formula, space group, case, functional, remark, result, experiment
MgO, Fm-3m, -2.4% biaxial strain in the (111) plane, RPBE, -, cell volume per atom 9.7 A^3/atom, unstrained MgO (Fm-3m): volume 9.34 Å³/atom (diffraction)
tantalum pentoxide, Pmmn, -, PET-OMAD-S (machine-learned potential), doubtful, cell volume per atom 13.8 A^3/atom, Ta2O5 (Pmmm): volume 12.73 Å³/atom (diffraction)
In1 N3 Sc2, P-3m1, "(10-10) biaxial strain, ε = +2%", PBEsol, doubtful, electron effective mass m* 0.50 m_e, -
Ag8 S1, F-43m, -, LDA, -, average DOS within approximately ±0.2 eV of the Fermi level 0.172 states/eV per atom; energy relative to the Immm phase 146.5 meV atom⁻¹, -
Mo1 Si6 Ta1 V1, P2, "(001) biaxial strain, ε = -2.4%", PBE, -, computed band-gap energy 0.00 eV, -
Al2 Co1 Ni2 Ti1, Amm2, uniaxial strain ε = -0.8% along [010], r2SCAN, -, cell parameter a 4.054 Å; unit cell dimension b 4.017 Å; c-axis length 9.064 Å; crystal density 6.259 g/cm³; average nearest-neighbor distance 2.416 Å; minimum first-shell coordination distance d_min of Ti 2.443 Å, -
Hf1 S4 Sn1, Cmmm, uniaxial strain ε = -0.75% along [100], PET-OMAD-S (machine-learned potential), -, cell volume per atom 22.3 A^3/atom, -
Ge1 Nb2 O6, R3, -, HSE06@PBE, -, computed E_g (direct) 3.603 eV, -
N3 V2 Zr1, C2/m, -, PBE, -, mean distance between the vanadium site and the 6 closest atoms 2.135 Å, -
Cu1 Mg1 Zn1, Imma, -, PBEsol, -, average DOS within approximately ±0.2 eV of the Fermi level 0.239 states/eV per atom, -
wurtzite InN, P63mc, -1.5% biaxial strain in the (10-10) plane, r2SCAN, -, cell volume per atom 15.4 A^3/atom, unstrained InN (P63mc): volume 15.39 Å³/atom (diffraction)
Ag2 B2 Fe2 O7, Cc, -, PBE+U, -, cell parameter a 5.102 Å; unit cell dimension b 8.966 Å; c-axis length 16.82 Å; angle between the a and c axes of the conventional cell 97.40 deg, -
Al1 Ga5 N5 P1, Cm, -, SevenNet-l3i5 (machine-learned potential), -, VRH shear modulus G 65.22 GPa; Young's modulus (Voigt–Reuss–Hill average) 168.5 GPa; Poisson's ratio (Voigt–Reuss–Hill average) 0.292; Vickers hardness (empirical model) 9.848 GPa; polycrystalline P-wave velocity 6.556 km/s; v_t (polycrystal) 3.554 km/s, -
cubic cesium lead fluoride, -, -, PBE, -, electron effective mass m* 0.45 m_e, -
In1 Li1 O1, P4/mmm, 10 GPa, PW91, -, cell volume per atom 12.3 A^3/atom, -
As1 Ni1 Si1, F-43m, -, LDA, -, cell volume per atom 14.6 A^3/atom, -